thorium germanate (ThGeO4) in I4_1/a, #88, (0 0 1) facet, 14.3 Å slab | GGA-PBEsol | VBM depth below vacuum: 6.79 eV
Cd2Zn3S4Te(11-20) in R3m, #160, 4.1 Å slab | revPBE+D3 | VBM depth below vacuum: 5.78 eV
zinc-blende ZnS(1 1 0) in F-43m, #216, 13.3 Å slab | GGA-PBEsol | VBM depth below vacuum: 6.02 eV [expt.: ionisation energy = 7.5 eV ((110) face, photoemission)]
4H-silicon carbide(10-10) in P6_3mc, #186, H-terminated 8.0 Å slab | r²SCAN | VBM depth below vacuum: 5.21 eV
W3Se5S, sheet | HSE (remark: doubtful) | VBM depth below vacuum: 5.51 eV
In5AlN6(10-10) in P31m, #157, 10.4 Å slab | GGA-PBEsol | VBM depth below vacuum: 5.41 eV
Sb2Se2Te, freestanding sheet | PBE+D3 | VBM depth below vacuum: 5.50 eV
copper(I) chloride (CuCl), film with its surfaces parallel to the (110) planes, ~9 Å thick | MS2 | VBM depth below vacuum: 5.22 eV